Calculated properties

Compound, Symmetry, Case, Method, Result, measured
YPd3N2I2, Cc, -4.5% biaxial strain in the (001) plane, vdW-DF-C09, computed band gap 0.00 eV, -
trigonal GeBi3SbTe7, "P3m1, trigonal", -2.25% biaxial (0001) strain at constant perpendicular cell length, rVV10, mean distance to the nearest neighbour 3.077 Å; shortest distance from Ge to its first shell of neighbours 3.020 Å; longest distance from Ge to its first shell of neighbours 3.029 Å, -
monoclinic B6N5Sb, "Cm, monoclinic", -, r2SCAN, mean distance from the Sb site to its 4 nearest neighbours 2.450 Å, -
cubic Ge3Sb4, "I-43d, cubic", -, SevenNet-l3i5 (machine-learned potential), longitudinal speed of sound in a polycrystal 1.621 km/s; transverse speed of sound in a polycrystal 0.905 km/s; elastic Debye temperature 98.01 K, -
Ge2S3Se, -, "two-dimensional crystal, constrained to the Sn2S3Se lattice", PBEsol, mean distance to the nearest neighbour 2.491 Å; height between the outermost atoms 2.781 Å; mean distance from the Ge site to its 6 nearest neighbours 2.518 Å, -
orthorhombic Cs2TaNbO6, "Pmm2, orthorhombic", -, WC, mean electron effective mass 0.49 electron masses, -
trigonal SbGaN2, "P3m1, trigonal", -, MACE-MPA-0 (machine-learned potential), volume 17.3 Å³ per atom, -
CdZn3Se4, P-43m, -, HSE06@PBE, computed smallest direct gap 2.022 eV, "CdZn3Se4 (alloy, F-43m): band gap = 2.46 eV (film, 15 K, photoluminescence)"